Computed values

PBE gives delafossite AgN2Ta (remark: without LO-TO splitting) a top zone-centre optical mode of 714 1/cm. r2SCAN predicts that ordered Mg0.25Zn0.75S0.5Se0.5 in #156 (remark: without LO-TO splitting) has a top zone-centre optical mode of 381 1/cm. PET-OMat-S (machine-learned potential) gives the Ti-Ni-Cu compound TiNi2Cu in #225 (remark: without LO-TO splitting) a top zone-centre optical mode of 253 1/cm. PET-MAD-S 1.6 (machine-learned potential) gives cesium peroxide in #71 (at 1 GPa) (remark: without LO-TO splitting) a top zone-centre optical mode of 841 1/cm. In experiments on CsO (Immm) at ambient pressure, the highest zone-centre phonon is 742.5 cm⁻¹ (powder, Raman). rigid-ion Morse (force field) predicts that SnO2 in P42/nmc (at 2 GPa) (remark: without LO-TO splitting) has a top zone-centre optical mode of 774 1/cm. In the lab, SnO2 (rutile, P42/mnm) at ambient pressure shows a highest zone-centre phonon of 782 cm⁻¹ (single crystal, B2g). PBE predicts that Al3P2As in P3m1 (-3.6% uniaxial strain along [0001], other dimensions held) (remark: without LO-TO splitting) has a top zone-centre optical mode of 451 1/cm. MACE-MPA-0 (machine-learned potential) predicts that In4Ga2As3Sb3 in Amm2 (remark: without LO-TO splitting) has a top zone-centre optical mode of 167 1/cm. PBE gives ordered TiSi0.5Ge0.5 in #47 (-2.4% biaxial strain in the (100) plane) (remark: without LO-TO splitting) a top zone-centre optical mode of 356 1/cm. LDA gives wurtzite aluminum arsenide (remark: without LO-TO splitting) a top zone-centre optical mode of 366 1/cm. Measurements on AlAs (zinc blende, F-43m) find a highest zone-centre phonon of 363 cm⁻¹ (Raman). PBEsol predicts that β-tin nitride (remark: without LO-TO splitting) has a top zone-centre optical mode of 758 1/cm. EAM (force field) gives the Co-Pt-Pd-Ni compound Co2PtPd2Ni3 in #25 (remark: without LO-TO splitting) a top zone-centre optical mode of 270 1/cm. MACE-MPA-0 (machine-learned potential) predicts that Mo2RuCo in P3m1 (remark: without LO-TO splitting) has a top zone-centre optical mode of 205 1/cm. MACE-MPA-0 (machine-learned potential) predicts that RuBiFe2O6 in R3 (remark: without LO-TO splitting) has a top zone-centre optical mode of 529 1/cm. revPBE predicts that ordered Ta0.5Nb0.5Sb in #44 (remark: without LO-TO splitting) has a top zone-centre optical mode of 222 1/cm. PET-OMat-S+D3(BJ) (machine-learned potential) predicts that ordered Ta0.5Nb0.5Bi in #5 (remark: without LO-TO splitting) has a top zone-centre optical mode of 221 1/cm. MEAM (force field) predicts that α-titanium (+0.5% biaxial strain in the (0001) plane) (remark: without LO-TO splitting) has a top zone-centre optical mode of 215 1/cm. PET-MAD-S 1.6 (machine-learned potential) predicts that a nanosheet of platinum diselenide (+1.5% biaxial strain in its plane) (remark: without LO-TO splitting) has a top zone-centre optical mode of 223 1/cm. PBEsol gives cesium hydride in #221 (remark: without LO-TO splitting) a top zone-centre optical mode of 364 1/cm. MACE-MPA-0 (machine-learned potential) gives the strontium hafnium niobium oxide Sr2HfNbO6 in #123 (remark: without LO-TO splitting) a top zone-centre optical mode of 689 1/cm. PET-OMat-S+D3(BJ) (machine-learned potential) gives AsCl3Sr3 in #221 (remark: without LO-TO splitting) a top zone-centre optical mode of 182 1/cm. PET-MAD-S 1.6 (machine-learned potential) gives N2OZr2 in #11 (+1.5% biaxial strain in the (001) plane) (remark: without LO-TO splitting) a top zone-centre optical mode of 681 1/cm. MACE-MPA-0 (machine-learned potential) predicts that the magnesium titanium cobalt carbide MgTiCo6C2 in #123 (remark: without LO-TO splitting) has a top zone-centre optical mode of 614 1/cm. PET-MAD-S 1.6 (machine-learned potential) predicts that ordered In0.5Ga0.375Al0.125N in #81 (remark: without LO-TO splitting) has a top zone-centre optical mode of 695 1/cm. PET-MAD-S 1.6 (machine-learned potential) predicts that AlGa2P2Sb in #156 (remark: without LO-TO splitting) has a top zone-centre optical mode of 427 1/cm.